NaLuTi2O6 (space group Amm2) was studied in PBE (remark: without LO-TO splitting), where its top zone-centre optical mode equals 771 cm⁻¹.
Within optB88-vdW, L10 NiZn (+1% uniaxial deformation along [110]) is found to have a density of states within about 0.2 eV of the Fermi energy of 0.305 states/eV per atom, a ΔE vs. the undeformed cell of 0.450 meV/atom and a uniaxial tensile stress (negative in compression) of 1.084 GPa.
Zr2InN (space group P63/mmc) was studied in r2SCAN, where its cell volume per atom equals 17 Å3/atom.
Sc2GeSiO7 (space group Cm) was studied in PBE, where its electron effective mass m* equals 2.38 m0.
Within r2SCAN0, β-GaSe (-0.75% biaxial strain parallel to (0001)) is found to have a calculated smallest direct gap of 2.873 eV. Measurements on unstrained GaSe (P63/mmc) find a smallest direct gap of 1.97 eV (powder, diffuse reflectance).
Within PBEsol, SnSiO4 (space group Cmmm) is found to have a longest Si–neighbour distance in the first coordination sphere of 1.869 angstrom.
Within PBEsol, PtPdTe2S2 (space group P2/m) is found to have a calculated electronic band gap of 0.0 eV.
ilmenite CdTiO3 was studied in HSE06, where its calculated smallest direct gap equals 4.612 eV. As measured, CdTiO3 (R-3) has a band gap of 4.0 eV (film, 151.04 nm, UV-Vis transmission).
Al5P3As2 (space group R3m) was studied in r2SCAN, where its cell volume per atom equals 21 Å3/atom.
Within optB88-vdW, SrCd2As2 (space group P-3m1) is found to have a calculated electronic band gap of 0.1 eV.
1T-HfS2 (space group P-3m1) was studied in optB88-vdW, where its shear modulus (VRH average) equals 27.25 GPa, its VRH Young's modulus equals 66.90 GPa, its C11 equals 147.6 GPa, its C12 equals 28.42 GPa and its C13 equals 10.74 GPa.
Within LAK, SnGeC4 (space group P3m1) is found to have a calculated electronic band gap of 0.0 eV.
Within PET-OMat-S (machine-learned potential), CdMnS2 (space group Cm) is found to have a heat of formation of -0.6 eV atom⁻¹.
CoCu3 (space group P63/mmc) was studied in EAM (force field) (remark: without LO-TO splitting), where its top zone-centre optical mode equals 278 cm⁻¹.
Within BLYP, ZnMnO2 (space group C2/m) is found to have a magnetic moment of 0.0 μ_B/atom.
MnNBr (space group P-6m2) (using the ReNBr cell parameters) was studied in rVV10, where its magnetic moment equals 0.7 μ_B/atom.
AgFeC2O6 (space group R-3) (-2% uniaxial strain along [0001]) was studied in r2SCAN (remark: not the ground state), where its magnetic moment equals 0.5 μ_B/atom.
A 2D slab of In3GaS4 was studied in PBE+D3, where its hole effective mass (harmonic mean over directions) equals 4.553 m0.
Within PBE, SnGeSi6 (space group P1) (P1-type order, 56% pairs of dissimilar atoms) is found to have a ΔE vs. Cm order of 1.446 meV/atom.
TiSi (space group Cmmm) (shear strain of +2.25% between the [010] and [001] directions) was studied in PW91, where its density of states within about 0.2 eV of the Fermi energy equals 0.587 states/eV per atom, its average Fermi velocity equals 4.213 10⁵ m/s, its ΔE vs. the undeformed cell equals -0.239 meV/atom and its stress in shear equals -0.140 GPa.
MgCdTe2 (space group P-4m2) (-2.4% uniaxial deformation along [001]) was studied in PBE, where its cell volume per atom equals 35 Å3/atom.
Within MEAM (force field), MnFe7 (space group Cmmm) is found to have a cell volume per atom of 12 Å3/atom.
HfZr2TiO8 (space group I-42m) (-2% biaxial strain parallel to (110)) was studied in r2SCAN (remark: without LO-TO splitting), where its top zone-centre optical mode equals 758 cm⁻¹.
A 2D slab of AlCl3 was studied in r2SCAN, where its calculated electronic band gap equals 6.3 eV.